Computed values

r²SCAN gives ZrTh6CeO16 (R-3m) a high-frequency dielectric constant of 4.93, a lowest optical phonon frequency at Γ of -112 cm-1 and a highest zone-centre vibrational frequency including the LO shift of 647 cm-1. HSEsol gives TaLaO4 (P2_1) a high-frequency dielectric constant of 4.43, a lowest optical phonon frequency at Γ of 57 cm-1, a highest zone-centre vibrational frequency including the LO shift of 912 cm-1 and a mean polar phonon frequency of 123 cm-1. In the lab, TaLaO4 (monoclinic P21/c) shows an electronic permittivity of 4.63 (ceramic, 300 K, infrared reflectivity fit). r²SCAN predicts that Pa2BaO6 (P-31m) has a high-frequency dielectric constant of 3.72, a lowest optical phonon frequency at Γ of 74 cm-1 and a highest zone-centre vibrational frequency including the LO shift of 667 cm-1. r²SCAN predicts that h-InYO3 has a high-frequency dielectric constant of 4.05, a lowest optical phonon frequency at Γ of 76 cm-1 and a highest zone-centre vibrational frequency including the LO shift of 650 cm-1. r²SCAN gives Mg5PtV12O36 (P-1) a high-frequency dielectric constant of 5.46, a lowest optical phonon frequency at Γ of 68 cm-1 and a highest zone-centre vibrational frequency including the LO shift of 992 cm-1. r²SCAN gives ScBiY2O6 (R-3) a high-frequency dielectric constant of 4.68, a lowest optical phonon frequency at Γ of 60 cm-1 and a highest zone-centre vibrational frequency including the LO shift of 618 cm-1. r²SCAN predicts that TiGa4InSc3ZnO15 (C2) has a high-frequency dielectric constant of 4.03, a lowest optical phonon frequency at Γ of 33 cm-1 and a highest zone-centre vibrational frequency including the LO shift of 855 cm-1. HSE predicts that SrThB2O6 (Pmc2_1) has a high-frequency dielectric constant of 3.24, a lowest optical phonon frequency at Γ of 61 cm-1 and a highest zone-centre vibrational frequency including the LO shift of 1443 cm-1. r²SCAN gives WSb2O6 (P2_1/c) a high-frequency dielectric constant of 5.41, a lowest optical phonon frequency at Γ of 25 cm-1 and a highest zone-centre vibrational frequency including the LO shift of 984 cm-1. r²SCAN gives AlGaY2O6 (P2_1/c) a high-frequency dielectric constant of 3.99, a lowest optical phonon frequency at Γ of 122 cm-1 and a highest zone-centre vibrational frequency including the LO shift of 718 cm-1. HSE gives ZrMgY2O6 (P2_1/c) a high-frequency dielectric constant of 3.86, a lowest optical phonon frequency at Γ of 92 cm-1 and a highest zone-centre vibrational frequency including the LO shift of 706 cm-1. HSE predicts that TiZrPb2O6 (P4mm) has a high-frequency dielectric constant of 5.32, a lowest optical phonon frequency at Γ of 46 cm-1 and a highest zone-centre vibrational frequency including the LO shift of 847 cm-1. In experiments on PbZr0.5Ti0.5O3 (perovskite, P4mm), the electronic permittivity is 5.64 (film, spectroscopic ellipsometry). HSE gives HfY2O5 (C2/c) a high-frequency dielectric constant of 3.71, a lowest optical phonon frequency at Γ of 97 cm-1 and a highest zone-centre vibrational frequency including the LO shift of 719 cm-1. r²SCAN predicts that Ca2SrO3 (P-3m1) has a high-frequency dielectric constant of 3.54, a lowest optical phonon frequency at Γ of 120 cm-1 and a highest zone-centre vibrational frequency including the LO shift of 536 cm-1. r²SCAN predicts that WAu2Ba4O6 (P-3m1) has a high-frequency dielectric constant of 4.31, a lowest optical phonon frequency at Γ of 17 cm-1 and a highest zone-centre vibrational frequency including the LO shift of 800 cm-1. r²SCAN predicts that SnHf3O8 (C2/c) has a high-frequency dielectric constant of 4.31, a lowest optical phonon frequency at Γ of 62 cm-1 and a highest zone-centre vibrational frequency including the LO shift of 773 cm-1. r²SCAN0 predicts that TaNdO4 (C2/c) has a high-frequency dielectric constant of 3.91, a lowest optical phonon frequency at Γ of 110 cm-1 and a highest zone-centre vibrational frequency including the LO shift of 861 cm-1. Measurements on it find an electronic permittivity of 4.57 (M-type fergusonite, I2/a, ceramic, 300 K, infrared reflectivity fit). r²SCAN gives CaYMgTaO6 (Pc) a high-frequency dielectric constant of 4.00, a lowest optical phonon frequency at Γ of 86 cm-1 and a highest zone-centre vibrational frequency including the LO shift of 775 cm-1. HSE gives La7Ti8Sb8AsO48 (P3) a high-frequency dielectric constant of 3.92, a lowest optical phonon frequency at Γ of 30 cm-1 and a highest zone-centre vibrational frequency including the LO shift of 753 cm-1. HSE predicts that AlScO3 (R3c) has a high-frequency dielectric constant of 3.68, a lowest optical phonon frequency at Γ of 245 cm-1 and a highest zone-centre vibrational frequency including the LO shift of 813 cm-1. r²SCAN predicts that Sc3YO6 (P2_1/m) has a high-frequency dielectric constant of 4.51, a lowest optical phonon frequency at Γ of 93 cm-1 and a highest zone-centre vibrational frequency including the LO shift of 718 cm-1. HSE gives HfGa3LaCa2Si2O14 (C2) a high-frequency dielectric constant of 3.18, a lowest optical phonon frequency at Γ of 51 cm-1 and a highest zone-centre vibrational frequency including the LO shift of 1036 cm-1. HSE gives Ta2HfCdO8 (C2/c) a high-frequency dielectric constant of 4.29, a lowest optical phonon frequency at Γ of 60 cm-1 and a highest zone-centre vibrational frequency including the LO shift of 864 cm-1. r²SCAN gives M'-YTaO4 (P2/c) a high-frequency dielectric constant of 4.30, a lowest optical phonon frequency at Γ of 119 cm-1 and a highest zone-centre vibrational frequency including the LO shift of 828 cm-1. r²SCAN gives AlBiO3 (R-3) a high-frequency dielectric constant of 3.80, a lowest optical phonon frequency at Γ of 108 cm-1 and a highest zone-centre vibrational frequency including the LO shift of 778 cm-1. HSE predicts that Nb2SrO6 (Pbcn) has a high-frequency dielectric constant of 3.95, a lowest optical phonon frequency at Γ of 57 cm-1 and a highest zone-centre vibrational frequency including the LO shift of 934 cm-1. HSE predicts that CTGS (TaGa3Ca3Si2O14) has a high-frequency dielectric constant of 3.13, a lowest optical phonon frequency at Γ of 49 cm-1 and a highest zone-centre vibrational frequency including the LO shift of 1050 cm-1. r²SCAN predicts that ordered Hf0.75Zr0.25O2 (P-42m) has a high-frequency dielectric constant of 4.82, a lowest optical phonon frequency at Γ of 74 cm-1 and a highest zone-centre vibrational frequency including the LO shift of 730 cm-1. r²SCAN predicts that pyrochlore Sc2Si2O7 (Fd-3m) has a high-frequency dielectric constant of 4.11, a lowest optical phonon frequency at Γ of -23 cm-1 and a highest zone-centre vibrational frequency including the LO shift of 880 cm-1. PBE0 gives pyrite-type SiO2 a high-frequency dielectric constant of 3.66, a lowest optical phonon frequency at Γ of 345 cm-1 and a highest zone-centre vibrational frequency including the LO shift of 998 cm-1. Experiment gives SiO2 (amorphous) an electronic permittivity of 2.1. r²SCAN predicts that ZrTeO4 (P2_1/c) has a high-frequency dielectric constant of 4.88, a lowest optical phonon frequency at Γ of 49 cm-1 and a highest zone-centre vibrational frequency including the LO shift of 783 cm-1. HSE gives BaBi6O20P4 (P-1) a high-frequency dielectric constant of 3.88, a lowest optical phonon frequency at Γ of 31 cm-1 and a highest zone-centre vibrational frequency including the LO shift of 1136 cm-1.